SrSe2 [C2/c, monoclinic] by AM05 → volume 28.7 Å³ per atom
Pt8AgAu [P2/m, monoclinic] by EAM (force field) → volume 15.3 Å³ per atom
WAl3 [Pm-3m] by EAM (force field) → volume 16.7 Å³ per atom
VInF3 [Pm-3m, cubic], biaxially strained by -3% in the (111) plane by rMS-RPBEl → volume 15.1 Å³ per atom
SrCuBiF [P4/nmm, tetragonal] by PET-MAD-S 1.6 (machine-learned potential) → volume 21.8 Å³ per atom
Ba3Ti2S6 [I4/mmm, tetragonal] by MACE-MPA-0 (machine-learned potential) → volume 26.0 Å³ per atom
SnO [Pmn21] by rev-vdW-DF2 → volume 19.1 Å³ per atom [lab value: SnO (P4/nmm): volume = 17.48 Å³/atom (diffraction)]
KYS2 [R-3m, rhombohedral] by GGA-PBEsol → volume 25.0 Å³ per atom [lab value: volume = 25.54 Å³/atom (293 K, diffraction)]
NaLi3Sn2O6 [P1, triclinic] by r²SCAN → volume 12.5 Å³ per atom
B3AlP3As [Amm2], at 3 GPa by WC → volume 13.9 Å³ per atom
V3WSi2C2 [P3m1] by GGA-PBEsol → volume 11.5 Å³ per atom
GeSiC [P3m1, trigonal], under uniaxial strain of -2% in the [0001] direction by r²SCAN → volume 13.9 Å³ per atom
Sn4TiS4Se6 [P3m1, trigonal], biaxially strained by +0.75% in the (0001) plane by vdW-DF3-opt1 → volume 23.9 Å³ per atom
NbTi3Sb2P2 [P3m1, trigonal], under uniaxial strain of -1.5% in the [0001] direction by r²SCAN → volume 18.1 Å³ per atom
NaLiCdSiS2Se2 [P1, triclinic] by PET-MAD-S 1.6 (machine-learned potential) → volume 23.9 Å³ per atom
RbKCa2P2 [P4mm] by TPSSh → volume 32.6 Å³ per atom